Mg₃Pt₃Zn₂ in Immm, No. 71 by DFT-r2SCAN => cell volume per atom 15.2 Å^3/atom
Rh₂Pt₅ in C2/m, No. 12, +1% uniaxial deformation along [100] by DFT-r2SCAN => cell volume per atom 14.9 Å^3/atom
BaSr₄Mg in Amm2, No. 38 by DFT-PBEsol => cell volume per atom 47.0 Å^3/atom
Y₃GaO₆ in Cmc2₁, No. 36, +1.6% uniaxial deformation along [100] by DFT-r2SCAN => cell volume per atom 13.4 Å^3/atom
Cs₂MgZnAg₂S₄ in C222, No. 21 by DFT (LDA) => cell volume per atom 24.4 Å^3/atom
C₆H₂₂Cl₄N₂Sn in P-1, No. 2 by rVV10 => cell volume per atom 10.4 Å^3/atom; vs measured: volume 10.92 Å³/atom (297 K, diffraction)
Re3Si2Te6 in P-31c by DFT-r2SCAN => cell volume per atom 23.1 Å^3/atom
B₃AlNAs₃ in P3m1, No. 156 by DFT-r2SCAN => cell volume per atom 13.8 Å^3/atom
Al₂SbBi in P-4m2, No. 115 by DFT (LDA) => cell volume per atom 29.6 Å^3/atom
Sn₄SSe₃ in C2/m, No. 12, -2.4% uniaxial deformation along [001] by DFT-PBEsol => cell volume per atom 25.4 Å^3/atom
TiMoRuIr₅ in Pmm2, No. 25 by DFT-r2SCAN => cell volume per atom 14.4 Å^3/atom
MgCd₃S₄ in R3m, No. 160 by DFT-PBEsol => cell volume per atom 24.2 Å^3/atom
RhPt₇ in Fm-3m, No. 225 by GAM => cell volume per atom 15.6 Å^3/atom
Zn₇STe₆ in R-3m, No. 166 by DFT-r2SCAN => cell volume per atom 22.5 Å^3/atom
Y2TaNbO8 in P-1 by MACE-MPA-0 (machine-learned potential) => cell volume per atom 12.7 Å^3/atom
Ta₇Pd₆ in R-3m, No. 166 by DFT-PBEsol => cell volume per atom 16.2 Å^3/atom
C₁₆H₁₀HgN₄O₂ in P-1, No. 2 by r2SCAN+D3(BJ) => cell volume per atom 10.2 Å^3/atom; vs measured: volume 10.44 Å³/atom (85 K, diffraction)
Sn₄SSeTe₂ in Cmmm, No. 65, pressure: 2 GPa by DFT-r2SCAN => cell volume per atom 28.2 Å^3/atom
HfTi₂PdNi₃P₄ in Pm, No. 6 by DFT-PBEsol => cell volume per atom 13.9 Å^3/atom
Y₄Pt₃Ga in Pmm2, No. 25, (001) plane strained biaxially by -1% by DFT-r2SCAN => cell volume per atom 22.3 Å^3/atom
Ag₈CuSn₃ in P3m1, No. 156, pressure: 0.5 GPa by HSE06+D3(BJ) => cell volume per atom 18.2 Å^3/atom
PtLi₈ in I4/mmm, No. 139, (001) plane strained biaxially by -3.6% by PET-OMAD-S (machine-learned potential) => cell volume per atom 16.0 Å^3/atom
Nb₃W in Immm, No. 71 by PET-OMat-S (machine-learned potential) => cell volume per atom 17.7 Å^3/atom
Cu2ZnSnS4 in Pmn21 by DFT-PBEsol => cell volume per atom 19.5 Å^3/atom; vs measured: Cu2ZnSnS4 (I-4): volume 20.02 Å³/atom (293 K, diffraction)